First-principles data

beta-iron disilicide was studied in BEEF-vdW, where its lattice parameter a equals 9.853 Å, its lattice constant b equals 7.764 Å and its c-axis lattice parameter equals 7.812 Å. Experimentally, it has a = 9.879, b = 7.799, c = 7.839 Å (on the paper's own axes). Within B3LYP, tetragonal BiOI in P4/nmm (on the r2SCAN+rVV10 structure) (remark: it relaxed far from the starting structure) is found to have a calculated minimum vertical gap between the valence and conduction bands of 3.02 eV. In the lab, it shows a smallest direct gap of 1.94 eV (298 K, optical absorption). Within evGW0, chalcopyrite silver aluminium diselenide (with r2SCAN cell and atomic positions) is found to have a calculated electronic band gap of 2.77 eV. Measurements on it find a band gap of 2.55 eV. Within HSE06 hybrid DFT, Na2Zn3(SeO3)4 in C2/c is found to have a calculated minimum vertical gap between the valence and conduction bands of 5.31 eV. Within GGA-PBE, thallium vanadium sulfide (Tl3VS4) in I-43m is found to have a formation energy from the elements of -0.63 eV per atom. Within HSE06+D3, PGO (Pb5Ge3O11) in P3 is found to have a lattice parameter a of 10.170 Å and a c-axis lattice parameter of 10.610 Å. Experimentally, it has a = 10.229, c = 10.663 Å (298 K, diffraction). Within rVV10, full-Heusler Ni2HfSn is found to have a longitudinal elastic wave velocity of 4.44 km s⁻¹, a transverse speed of sound of 2.09 km s⁻¹ and a Debye temp. of 274 K. As measured, Ni2HfSn (Fm-3m) has a Debye temperature of 280 K (calorimetric, low-temperature specific heat). Within vdW-DF-cx, K3B6O10Br in R3m is found to have a lattice parameter a of 10.155 Å and a c-axis lattice parameter of 8.824 Å. When it is measured, a = 10.115, c = 8.859 Å (293 K, diffraction). Within r2SCAN+D3, sillenite-type Bi12GeO20 is found to have an optical dielectric constant of 5.75. Within HSEsol, chromium dichloride (CrCl2) in Pnnm is found to have a spin magnetic moment of Cr of 3.40 Bohr magnetons. In experiments on it, the ordered moment is 3.68 μB (for Cr, 4.2 K). molybdenum (Mo) was studied in GGA-PBEsol, where its volume equals 15.3 Å^3/atom. Measurements on it find a volume of 15.59 Å³/atom (diffraction). magnesium aluminium oxide spinel in Fd-3m was studied in vdW-DF-cx, where its longitudinal elastic wave velocity equals 9.50 km s⁻¹, its transverse speed of sound equals 5.26 km s⁻¹ and its Debye temp. equals 809 K. In experiments on it, the longitudinal speed of sound is 9730 m/s (spinel, polycrystal), the transverse speed of sound is 5.5 km/s (300 K, isotropic average from single-crystal moduli) and the Debye temperature is 863 K (298 K, from elastic constants). CsCl-type ScPt was studied in optB86b-vdW, where its formation energy from the elements equals -1.26 eV per atom. As measured, it has a formation enthalpy of -209.6 kJ/mol. Within optB86b-vdW, BaMn2As2 in I4/mmm is found to have a lattice parameter a of 4.052 Å and a c-axis lattice parameter of 13.173 Å. In the lab, it shows a = 4.169, c = 13.473 Å (tetragonal ThCr2Si2-type, single crystal, 293 K, single-crystal x-ray diffraction). Within r2SCAN+rVV10 with independent particles and r2SCAN+rVV10's gap, at 589 nm, rock salt strontium monoselenide (using the r2SCAN-rVV10 relaxed structure) is found to have a refraction index of 2.38 and a birefringence of 0.000. In experiments on it, the refractive index is 2.22 (at 589 nm). Within revPBE, Ag6Mo10O33 in P-1 (remark: it relaxed far from the starting structure) is found to have a formation energy from the elements of -1.51 eV per atom. rutile magnesium difluoride was studied in r2SCANh, where its highest Γ-point phonon frequency including LO-TO splitting equals 630 cm⁻¹. Within HSE06 hybrid DFT, AgBiP2S6 in P-1 (remark: it relaxed far from the starting structure) is found to have a formation energy from the elements of -0.31 eV per atom. Within PBE0, layered perovskite Sr2RuO4 in I4/mmm is found to have a lattice parameter a of 3.874 Å and a c-axis lattice parameter of 12.701 Å. When it is measured, a = 3.875, c = 12.728 Å (K2NiF4 type). PdPb2 in I4/mcm was studied in r2SCAN0, where its formation energy from the elements equals -0.31 eV per atom. rhombohedral cesium trichlorogermanate in R3m was studied in GGA-PBEsol, where its lattice parameter a equals 7.546 Å and its c-axis lattice parameter equals 9.260 Å. AgPd(IO3)3 in P-1 was studied in vdW-DF2, where its formation energy from the elements equals -0.40 eV per atom. Within revPBE, zircon-type ZrSiO4 is found to have a lattice parameter a of 6.718 Å and a c-axis lattice parameter of 6.045 Å. As measured, it has a = 6.6, c = 5.98 Å (zircon). Within PBE0, D03 trimanganese silicide is found to have a volume of 14.8 Å^3/atom. In the lab, it shows a volume of 11.71 Å³/atom (diffraction). Within DFT-LDA, altaite (lead monotelluride) is found to have an optical dielectric constant of 32.9. In experiments on it, the electronic permittivity is 32.8 (low temperature). europous oxide (EuO) in Fm-3m was studied in r2SCAN meta-GGA, where its formation energy from the elements equals -3.04 eV per atom. Experimentally, EuO (Fm-3m) has a formation enthalpy of -607.1 kJ/mol (powder, 298 K, solution microcalorimetry in HCl). Within PBE0, SnGeS3 in P2_1/c is found to have a calculated minimum vertical gap between the valence and conduction bands of 3.24 eV. In experiments on it, the band gap is 2.23 eV. Within RPBE, Ba2HgS5 in Pnma is found to have a lattice parameter a of 12.400 Å, a lattice constant b of 9.042 Å and a c-axis lattice parameter of 8.697 Å. Measurements on it find a = 12.19, b = 8.677, c = 8.371 Å (293 K, diffraction, on the paper's own axes). CsCl-type zirconium cobalt was studied in revPBE+D3 (remark: in its own antiferromagnetic order), where its magnetization M equals 0.00 μB/atom. rock salt rubidium fluoride in Fm-3m was studied in r2SCAN meta-GGA, where its calculated electronic band gap equals 6.36 eV. Experiment gives it an optical gap of 9.5 eV (lowest absorption peak). Within r2SCAN meta-GGA, SrGeO3 in Pm-3m is found to have a bulk elastic modulus of 192 GPa. Experimentally, it has a bulk modulus of 203 GPa (powder, synchrotron X-ray diffraction at 22-55 GPa). Within HSE06 hybrid DFT, chalcopyrite CuGaS2 in I-42d (remark: of the electrons alone, at long wavelengths) is found to have a refraction index of 2.52 and a birefringence of 0.00113. In the lab, it shows a refractive index of 2.67 (chalcopyrite) and a size of the birefringence of 0.0057 (ne < no).